We ran PBEsol on ScAlO3 [R3c] and found that its average volume per atom is 9.7 Å³ per atom. As measured, ScAlO3 (Pnma) has a volume of 9.30 Å³/atom (293 K, diffraction).
When monoclinic GaSc₅N₆ [C2/m] is calculated with MACE-MPA-0 (machine-learned potential), the E_form is -1.61 eV/atom.
We ran MACE-MPA-0 (machine-learned potential) on rhombohedral TiLi₈O₆ [R-3] (9 GPa) and found that its average volume per atom is 8.0 Å³ per atom.
When tetragonal WSnO₅ [I4mm] is calculated with vdW-DF-cx (remark: doubtful), the directionally averaged hole effective mass (harmonic mean) is 1.597 m_0.
When orthorhombic ordered In₀.₆₂₅Sc₀.₃₇₅N [Cmm2] (+0.75% equibiaxial strain in (010)) is calculated with PBEsol, the average volume per atom is 15.1 Å³ per atom.
When CoCuGe2 [Pmn21] (+0.5% biaxial strain in the (100) plane) is calculated with PBEsol, the longest center-to-vertex distance in the Ge coordination polyhedron is 2.837 Å and the strain along the (100) plane normal is -0.647 %.
When ScPb2TaO6 [P4/mmm] (started as Pmmm) is calculated with WC, the average volume per atom is 13.3 Å³ per atom.
We ran r²SCAN on Na4ZnPAs [R3m] and found that its mass density is 2.442 g cm⁻³, its average nearest-neighbor distance is 2.633 Å, its lattice parameter along the a axis is 5.006 Å, its c-axis lattice parameter is 24.74 Å and its average distance from the Na site to its first coordination shell is 3.212 Å.